First-principles data

Crystal, Symmetry, System, Theory, Volume per atom [Å³ per atom], lab value
Ge2Pd3PtSi2, Pm, -, PBEsol, 15.3, -
InN5Sc3Y, Cm, -, PBE, 12.5, -
InAlO3, R3c, -, PBEsol, 10.2, -
silicon carbide, R-3m, -, LDA, 10.8, "SiC (24-layer polytype, R3m): volume = 10.37 Å³/atom (diffraction)"
C5Ge3Si8, Cm, under uniaxial strain of +2.4% in the [001] direction, PBEsol, 13.7, -
Hf2N3Ti, C2/m, -, WC, 10.9, -
silicon dioxide, P6_222, under biaxial strain of -2% in the (0001) plane, PBE+D3(BJ), 13.6, unstrained SiO2 (P6222): volume = 13.23 Å³/atom (diffraction)
iron monoantimonide, Cmcm, -, PBEsol, 16.8, -
delta-tungsten mononitride, -, under biaxial strain of -1.5% in the (0001) plane, AM05, 9.9, unstrained WN (P-6m2): volume = 10.23 Å³/atom (diffraction)
AlGaO3, P2_1, under uniaxial strain of +1.5% in the [100] direction, PBEsol, 14.0, -
BiS3Sb, R3m, under an applied pressure of 8 GPa, PBEsol, 20.2, -
3C-aluminum nitride, -, under an applied pressure of 3 GPa, MS2, 10.3, AlN (P63mc) at ambient pressure: volume = 10.43 Å³/atom (diffraction)
FeMo, Pm-3m, -, r2SCAN, 13.7, -
PbSi9, R3m, under an applied pressure of 4 GPa, PBE, 21.1, -
CdFe4Tb, P6_3/mmc, -, PBE, 15.4, -
CdKSb, P4/nmm, under biaxial strain of +3% in the (001) plane, WC, 32.3, -
GeHfO8Sn2, Pmmm, under biaxial strain of -0.8% in the (100) plane, PBEsol, 11.5, -
CuOSY, Pmm2, under an applied pressure of 5 GPa, AM05+U, 15.9, -
Ga2S3SeTl2, Pm, -, PBE, 25.3, -
CdZn2O3, I-4m2, +0.75% biaxial strain in the (001) plane, PET-MAD-S 1.6+D3(BJ) (machine-learned potential), 13.0, -
In2GaAlN4, Pc, -1.6% biaxial strain in the (001) plane, GFN1-xTB (tight binding), 14.4, -
BiHf2KO6, Fm-3m, -, PBEsol, 13.6, -
GeSi2N4, R3m, at 4 GPa, GFN1-xTB (tight binding), 9.3, -
Br6Cs2PbZn, Pmm2, under an applied pressure of 1 GPa, r2SCAN, 35.4, -